Calculated properties

formula, symmetry, theory, V/N [Å^3/atom], experiment
NiSeO4, "Cmcm, No. 63", r²SCAN+U, 11.7, volume = 11.58 Å³/atom (diffraction)